With GGA-PBEsol, we obtain for NiZnSb (space group F4̄3m) an enthalpy of formation of -0.25 eV atom⁻¹.

Calculations on Mg₃Sb₂P₄ (space group P4̄3m) with rVV10 yield a density of electronic states g(E) within roughly 0.4 eV on either side of the Fermi level of 0.245 states/eV per atom.

Calculations on Zn₃Cd₃S₂Se₂Te₂ (space group Pc) ((2+2) SL) with GGA-PBE yield an effective mass of electrons of 0.08 mₑ.

With r²SCAN, we obtain for WMo₂ (space group Fmmm) an atomic volume of 15.7 Å³/atom.

With LAK, we obtain for a 2D form of WS₂ a CBM depth below vacuum of 3.75 eV.

Measurements on SnO2 (P42/mnm) find a band gap of 3.6 eV (300 K, optical). With GW (G0W0@PBE), we obtain for tetragonal rutile SnO₂ a calculated Eg of 1.84 eV.

With GGA-PBEsol, we obtain for Cs₂IBr (space group P4/mmm) ((1+1) SL) an effective mass of electrons of 0.30 mₑ.

With GGA-PBEsol, we obtain for Mg₃Zn₃S₄Se₂ (space group R3) ((1+1) SL) an effective mass of electrons of 0.16 mₑ.

With GGA-PBE, we obtain for defect chalcopyrite CdAl₂S₄ an enthalpy of formation of -0.97 eV atom⁻¹.

With GGA-PBEsol, we obtain for AuPd2 (space group P-3m1) a calculated Eg of 0.00 eV.

With PW91, we obtain for InAlN2 (space group P3m1) an atomic volume of 13.4 Å³/atom.

Calculations on CsSnI2Br perovskite (space group P4/mmm) with GGA-PBEsol yield an atomic volume of 44.0 Å³/atom.

With GGA-PBEsol, we obtain for rhombohedral BiAlO3 (space group R3c) an atomic volume of 11.0 Å³/atom.

With GGA-PBE, we obtain for InZnSiN3 (space group Cc) a calculated Eg of 1.63 eV.

With r2SCAN+D3(BJ), we obtain for NbWS₂Se₂ (space group Pm) an atomic volume of 20.0 Å³/atom.

With GGA-PBEsol, we obtain for NiPd (space group P4/nmm) ((2+2) SL) a net spin moment of 0.45 Bohr magnetons per atom.